Simulation summary

SevenNet-0 (machine-learned potential) run on Ba₃AsSb [Pm-3m, #221] finished: volume per atom = 48.9 Å³/atom
SCAN run on ordered Mg₀.₇₅Zn₀.₂₅O [Pm-3m, #221] finished: computed direct band gap = 4.286 eV
DFT-PBEsol run on Pb₂ZrTiO₆ [Pmm2, #25], (001) in-plane biaxial strain of -0.5% (remark: without LO-TO splitting) finished: top zone-centre optical mode = 722 cm^-1
MACE-MPA-0+D3(BJ) (machine-learned potential) run on LaSnAlTiO6 [F-43m] finished: volume per atom = 11.5 Å³/atom
DFT-PBEsol run on CuCrS2 [R3m], +2% biaxial strain in the (0001) plane finished: volume per atom = 16.1 Å³/atom; vs experiment: unstrained CuCrS2 (R3m): volume = 16.35 Å³/atom (300 K, diffraction)
DFT (r2SCAN) run on Cd₅S₃SeTe [Imm2, #44] finished: volume per atom = 27.9 Å³/atom
PET-OMAD-S (machine-learned potential) run on InNaO [P4/mmm, #123], (001) in-plane biaxial strain of +2.4% finished: volume per atom = 17.4 Å³/atom
GFN1-xTB (tight binding) run on CoNi₃Si₈ [C2/m, #12], [010] axis strained uniaxially by +1% finished: volume per atom = 14.6 Å³/atom
DFT (r2SCAN) run on Hf₂ZrTiO₈ [Cm, #8] finished: conduction-band effective mass = 1.18 mₑ
HSE06@PBE run on Bi₂O₂S [I4/mmm, #139] finished: computed bandgap energy = 1.52 eV
SevenNet-0 (machine-learned potential) run on K₄HF₃ [P4/mmm, #123] finished: shear modulus (VRH average) = 13.01 GPa, E_Hill = 32.86 GPa, elastic constant C11 = 39.68 GPa, elastic constant C12 = 17.58 GPa, elastic constant C13 = 12.30 GPa, elastic constant C33 = 43.95 GPa
PET-MAD-S 1.6 (machine-learned potential) run on Rb₂NiTe₂ [Immm, #71], shear strain of +3% between the [100] and [010] directions finished: strain energy Es = 1.710 meV/atom, τ = 0.544 GPa
SevenNet-0 (machine-learned potential) run on Co3In2S2 [R-3m], +0.75% shear strain between [0001] and [11-20] finished: strain energy Es = 0.102 meV/atom, τ = 0.274 GPa
optB86b-vdW run on rutile MnO₂, under 5 GPa pressure (remark: doubtful) finished: electronic DOS in a window of about ±0.2 eV centered on the Fermi energy = 0.175 states/eV per atom, spin polarisation in the vicinity of the Fermi level = 46.96 %
PET-OMat-S (machine-learned potential) run on NaCl-type SnS finished: volume per atom = 25.0 Å³/atom; vs experiment: volume = 24.39 Å³/atom (diffraction)
DFT-PBE run on AuIn [P4/mmm], +2% uniaxial strain along [001] finished: volume per atom = 21.5 Å³/atom
vdW-DF run on B20 CoSi (remark: without LO-TO splitting) finished: top zone-centre optical mode = 404 cm^-1; vs experiment: highest zone-centre phonon = 423.4 cm⁻¹ (B20 cubic, single crystal, 40 K, inelastic neutron scattering)
DFT-PBE run on Hf₅CN₄ [I4/mmm, #139] finished: a-axis length = 3.218 angstrom, c lattice constant = 22.86 angstrom, calculated density = 13.47 g/cc, ⟨dNN⟩ = 2.271 angstrom, shortest N–neighbor distance in the first coordination shell = 2.271 angstrom, longest N–X distance (X = first-shell neighbor) = 2.310 angstrom
DFT (r2SCAN) run on Y₆GaAlN₈ [C2/m, #12] finished: volume per atom = 13.2 Å³/atom
PBE+D2 run on V₃S₄Se₂ [P-3m1, #164], [11-20] axis strained uniaxially by +0.5% finished: maximum spin magnetic moment on a single atom = 0.075 Bohr magnetons
DFT (LDA) run on ZrBr₄ [P2/c, #13], (001) in-plane biaxial strain of -1.5% finished: strain energy Es = 1.521 meV/atom, direction-averaged in-plane stress σip (positive for tension) = -0.596 GPa
DFT-PBE run on PdIrGeSi [Pm, #6] finished: volume per atom = 15.6 Å³/atom
DFT (r2SCAN) run on Ti₄CN₃ [Pm-3m, #221], under 10 GPa pressure finished: lowest optical phonon frequency at Γ (imaginary shown as negative) = 288.6 cm^-1
DFT-PBE run on BaAlSiH [P3m1, #156], (10-10) in-plane biaxial strain of +3% finished: volume per atom = 22.1 Å³/atom
r2SCAN+D4 run on MgBe₂As₂ [P-3m1, #164] finished: computed bandgap energy = 0.85 eV
DFT-PBE run on TiSiO₄ [Pnc2, #30], (001) in-plane biaxial strain of -2% finished: volume per atom = 8.9 Å³/atom
HSE06@PBE run on Al2SeS [P-6m2] finished: computed bandgap energy = 2.02 eV
rVV10 run on MgGe₂HfO₅ [P3m1, #156] finished: conduction-band effective mass = 0.65 mₑ
GFN1-xTB (tight binding) run on ordered Ge₀.₆₂₅Si₀.₃₇₅ [R3m, #160], +3% biaxial (0001) strain at constant perpendicular cell length finished: strain energy Es = 20.84 meV/atom, direction-averaged in-plane stress σip (positive for tension) = 4.302 GPa
PET-MAD-S 1.6+D3(BJ) (machine-learned potential) run on Li2CuSb [F-43m], +2% biaxial strain in the (001) plane (remark: without LO-TO splitting) finished: top zone-centre optical mode = 363 cm^-1
DFT-PBEsol run on L12 Pt₃Ga finished: electronic DOS in a window of about ±0.2 eV centered on the Fermi energy = 0.626 states/eV per atom, mean Fermi speed = 3.542 10⁵ m/s, shear modulus (VRH average) = 94.72 GPa, E_Hill = 252.3 GPa, elastic constant C11 = 348.0 GPa, elastic constant C12 = 201.4 GPa
DFT-PBE run on Sb₂SeTe₂, two-dimensional crystal, ε_biax = +2% in plane finished: lowest optical phonon frequency at Γ (imaginary shown as negative) = 43.09 cm^-1